First-principles data

| Compound | Symmetry | Case | Functional | V/N [Å^3/atom] | measured |
|---|---|---|---|---|---|
| rubidium lithium platinum fluoride RbLiPtF6 | P312, #149 | - | AM05 | 17.2 | - |
| Ni-In-Bi compound Ni2InBi | P4mm, #99 | - | PBEsol | 17.3 | - |
| Sc2SbSe | R-3m, #166 | -2.4% biaxial strain in the (11-20) plane | MACE-MPA-0 (machine-learned potential) | 22.3 | - |
| Fe-Cu-Ni compound FeCu4Ni4 | I4/mmm, #139 | - | PBEsol | 10.9 | - |
| Ga2AlB2P5 | R3m, #160 | R3m order with 14% unlike pairs | PET-OMAD-S (machine-learned potential) | 16.5 | - |
| C2H6N10O2 | P-1, #2 | at 4 GPa | HSE06+D3(BJ) | 7.8 | C2H6N10O2 (P-1) at ambient pressure: volume = 8.73 Å³/atom (153 K, diffraction) |
| samarium cobalt silicide SmCoSi | P4/nmm, #129 | at 3 GPa | r2SCAN | 17.9 | - |
| Ti-Ta-Mo compound TiTa2Mo | Immm, #71 | - | r2SCAN | 17.2 | - |
| BaSrRhGe | R3m | - | PET-OMat-S (machine-learned potential) | 35.8 | - |
| niobium indium oxide Nb3InO9 | P6mm, #183 | - | PBEsol | 14.6 | - |
| Cd-Al compound Cd8Al | I4/mmm, #139 | - | LDA | 19.7 | - |
| C10H6S2 | P-1 | at 0.5 GPa | r²SCAN+D3(BJ) | 10.7 | C10H6S2 (P-1) at ambient pressure: volume = 11.80 Å³/atom (298 K, diffraction) |
| SO2 | Fm-3m, #225 | - | r²SCAN+rVV10 | 9.6 | SO2 (Aea2): volume = 18.45 Å³/atom (143 K, diffraction) |
| calcium bismuth oxide Ca7Bi3O2 | I4/mmm, #139 | +1.6% biaxial strain in the (001) plane | r2SCAN | 25.4 | - |
| Ba-Pd-Ag-Ga compound Ba2PdAg3Ga4 | P-4m2, #115 | - | r²SCAN+SOC | 22.9 | - |
| Mg4HgPbSe4Te2 | Cm, #8 | -3% biaxial strain in the (010) plane | CHGNet 0.3.0 (machine-learned potential) | 30.7 | - |
| corundum-type Mg4Ta2O9 | P-3c1, #165 | +0.75% biaxial strain in the (0001) plane | MACE-MPA-0 (machine-learned potential) | 11.3 | unstrained Mg4Ta2O9 (P-3c1): volume = 10.82 Å³/atom (diffraction) |
| Nb-Os compound NbOs3 | Pm-3m, #221 | - | PET-OMat-S (machine-learned potential) | 15.3 | - |
| SbSe2 | Pa-3 | - | r²SCAN+D3(BJ) | 26.0 | - |
| Cd5Cu | Cmmm | at 2 GPa | PBEsol | 18.5 | - |
| CaMgSi2P4 | I-4, #82 | - | HSE06 | 21.2 | - |
| SnZrSe2Te2 | C2/m, #12 | - | rVV10 | 30.1 | - |
| CaMgPH | P63mc | - | MACE-MPA-0 (machine-learned potential) | 18.5 | - |
| Au-In-Sn compound AuInSn4 | I-4m2, #119 | - | BEEF-vdW | 27.9 | - |